Calculated properties

Q: What does DFT-r2SCAN give for Y6Au2Se (P2_1/c)?
A: The formation energy from the elements is -0.88 eV atom⁻¹.

Task: estimate the DFT-r2SCAN result for Cu3SiS4 (Pmn21).
Answer: resistivity–mean free path product along the worst axis 31.3 ×10⁻¹⁶ Ω m²

Q: What does DFT-HSE06 give for CaV2O4 (C222_1)?
A: The calculated lowest direct bandgap is 2.92 eV.
Measurements on CaV2O4 (calcium ferrite type, Pnma) find an optical gap of 0.07 eV (polycrystal, onset of interband conductivity, optical conductivity).

Q: What does DFT-r2SCAN give for Hf5CoAs3 (Pnma)?
A: The magnitude of the Co spin magnetic moment with spin-orbit coupling is 0.33 μB.

Q: What does DFT-r2SCAN give for Y2PS (R-3m)?
A: The shear modulus is 62.4 GPa, the elastic modulus (E) is 153 GPa, the Poisson's ratio is 0.22, the volumetric mass density is 4.53 g/cc, the bulk modulus is 92.4 GPa and the universal elastic anisotropy index is 0.61.

Task: estimate the r²SCAN+rVV10 result for SrLaBr5 (P21/m).
Answer: CBM effective mass 12.00 m0

Q: What does DFT-r2SCAN give for TaCo3 (R-3m)?
A: The average volume per atom is 11.8 A^3/atom.
Experiment gives it a volume of 12.21 Å³/atom (diffraction).

Q: What does r²SCAN+rVV10 give for RbK2InCl4 (P2/m)?
A: The m*_h,∥c is 4.0 m0, the hole effective mass along b is 6.9 m0 and the effective hole mass m_h along the reciprocal axis a* is 14 m0.

Task: estimate the r²SCAN+rVV10 shifted to the HSE06 gap result for C32H32N2 (P-1).
Answer: direct-transition absorption onset at α = 1 × 10⁴ cm⁻¹ 3.34 eV, calculated absorption onset relative to the band gap 0.06 eV, direct-transition absorption onset at α = 10 × 10⁴ cm⁻¹ 3.40 eV, α at 589 nm (direct transitions only) 0.00 per μm and maximum theoretical PV efficiency for a 0.5-micrometer-thick absorber (direct absorption only) 2.1 %

Q: What does DFT-r2SCAN give for BaMgCu2 (P6_3/mmc)?
A: The size of the Mg NMR quadrupolar coupling C_Q is 13.7 MHz, the highest pure quadrupole resonance frequency of magnesium is 4.12 MHz, the zz component of the Cu electric-field-gradient tensor in its principal axis system is 5.62 ×10²¹ V/m², the EFG asymmetry parameter η at the Cu site is 0.00, the size of the Cu NMR quadrupolar coupling C_Q is 29.9 MHz and the highest pure quadrupole resonance frequency of copper is 15.0 MHz.

Q: What does DFT-r2SCAN give for MgHfN2 (I4_1/amd)?
A: The compression modulus is 206 GPa.

Task: estimate the DFT-HSE06 result for Rb3Sc3US8 (R-3m).
Answer: calculated energy gap 2.38 eV

Task: estimate the DFT-r2SCAN result for Y2Pt2Ga3 (C2/m).
Answer: resistivity–mean free path product along the worst axis 25.4 ×10⁻¹⁶ Ω m²

Task: estimate the DFT-r2SCAN result for Ag6PbCl8 (R-3).
Answer: mean Bader charge on silver atoms 0.59 e, mean Bader charge on lead atoms 1.37 e and mean Bader charge on chlorine atoms -0.61 e

Task: estimate the r²SCAN shifted to the HSE06 gap result for BaSrGeO4 (P21/m).
Answer: refractive index n_b at 589 nm 1.76, n (λ = 589 nm, E at 34° to a) 1.78 and n (λ = 589 nm, E at 15° to c) 1.81

Q: What does r²SCAN+rVV10 give for La3Bi2Te (Immm)?
A: The average volume of lanthanum atoms by Bader partitioning is 25.1 Å³, the average volume of bismuth atoms by Bader partitioning is 46.7 Å³ and the average volume of tellurium atoms by Bader partitioning is 44.2 Å³.

Task: estimate the DFT-r2SCAN result for SrSnS2F (P4/nmm).
Answer: average volume of strontium atoms by Bader partitioning 16.7 Å³, average volume of tin atoms by Bader partitioning 19.4 Å³, average volume of sulfur atoms by Bader partitioning 28.8 Å³ and average volume of fluorine atoms by Bader partitioning 13.3 Å³

Q: What does DFT-r2SCAN give for Fr2PdF4 (P4/mmm)?
A: The formation energy from the elements is -2.33 eV atom⁻¹.

Task: estimate the DFT-r2SCAN result for LaY4Al2 (R-3m).
Answer: ε_2^inter(0.5 eV) 49, ε_2^inter(0.75 eV) 37, ε_2^inter(1 eV) 37, ε_2^inter(1.25 eV) 28, ε_2^inter(1.5 eV) 23 and ε_2^inter(2 eV) 25

Task: estimate the DFT-r2SCAN result for Fe5CoGe6 (P2/m).
Answer: mean Bader charge on iron atoms 0.16 e, mean Bader charge on cobalt atoms -0.15 e and mean Bader charge on germanium atoms -0.11 e

Q: What does r²SCAN + SOC give for magnesium sulfate (MgSO4) (I-4)?
A: The spin splitting of the valence band is 0.00 meV and the conduction-band spin splitting is 0.00 meV.

Q: What does r²SCAN+rVV10 shifted to the HSE06 gap give for FrAlS2 (C2/c)?
A: The direct-transition absorption onset at α = 1 × 10⁴ cm⁻¹ is 4.99 eV, the calculated absorption onset relative to the band gap is 0.67 eV, the direct-transition absorption onset at α = 10 × 10⁴ cm⁻¹ is 5.32 eV, the α at 589 nm (direct transitions only) is 0.00 per μm and the maximum theoretical PV efficiency for a 0.5-micrometer-thick absorber (direct absorption only) is 0.0 %.

Task: estimate the r²SCAN+U result for WO2F (Pc).
Answer: W 5d PDOS per atom integrated over occupied states 3.2, occupied W 5d band center relative to the valence band maximum -5.46 eV, O 2p PDOS per atom integrated over occupied states 4.8, occupied O 2p band center relative to the valence band maximum -5.06 eV, F 2p PDOS per atom integrated over occupied states 5.6 and occupied F 2p band center relative to the valence band maximum -6.39 eV

Q: What does r²SCAN+U give for EuCu3Fe4O12 (Im-3)?
A: The Fe 3d PDOS per atom integrated over occupied states is 5.6, the occupied Fe 3d band center relative to the valence band maximum is -5.55 eV, the O 2p PDOS per atom integrated over occupied states is 5.0 and the occupied O 2p band center relative to the valence band maximum is -2.99 eV.

Q: What does DFT-r2SCAN give for NiRh2Zn8 (Immm)?
A: The ε_2^inter(0.5 eV) is 72, the ε_2^inter(0.75 eV) is 60, the ε_2^inter(1 eV) is 31, the ε_2^inter(1.25 eV) is 21, the ε_2^inter(1.5 eV) is 20 and the ε_2^inter(2 eV) is 19.

Q: What does DFT-r2SCAN give for Sr3PtAg (Cmmm)?
A: The mean Bader charge on strontium atoms is 1.23 e, the mean Bader charge on platinum atoms is -2.12 e and the mean Bader charge on silver atoms is -1.55 e.

Task: estimate the DFT-r2SCAN result for CsAgTiO3 (C2/c).
Answer: m_e* (DOS) 0.88 m0, effective DOS N_c (T = 300 K) 2.1e+19 cm⁻³, energy difference between the first and second conduction bands 1.10 eV, hole mass 1.9 m0, density of states effective mass of holes 2.5 m0 and valence band effective density of states N_v at room temperature 1e+20 cm⁻³

Task: estimate the DFT-r2SCAN result for Sc3MgCo2 (P4/mmm).
Answer: spectral reflectance R(λ) at 450 nm 50 %, spectral reflectance R(λ) at 550 nm 49 %, spectral reflectance R(λ) at 633 nm 47 % and spectral reflectance R(λ) at 650 nm 48 %

Q: What does DFT-r2SCAN give for Ca3Cd(CO3)4 (R32)?
A: The average volume per atom is 12.4 A^3/atom.

Q: What does DFT-r2SCAN give for ScVIr2Sb2 (Pmn2_1)?
A: The calculated smallest same-k valence-to-conduction gap with SOC is 0.67 eV.

Task: estimate the DFT-r2SCAN result for NbZnGaAl (I-4m2).
Answer: zz component of the Al electric-field-gradient tensor in its principal axis system -1.13 ×10²¹ V/m², EFG asymmetry parameter η at the Al site 0.00, size of the Al NMR quadrupolar coupling C_Q 4.02 MHz and highest pure quadrupole resonance frequency of aluminum 1.20 MHz

Task: estimate the r²SCAN shifted to the HSE06 gap result for Rb2Ti(IO3)6 (R-3).
Answer: direct-transition absorption onset at α = 1 × 10⁴ cm⁻¹ 4.16 eV, calculated absorption onset relative to the band gap 0.16 eV, direct-transition absorption onset at α = 10 × 10⁴ cm⁻¹ 4.18 eV, α at 589 nm (direct transitions only) 0.00 per μm and maximum theoretical PV efficiency for a 0.5-micrometer-thick absorber (direct absorption only) 0.0 %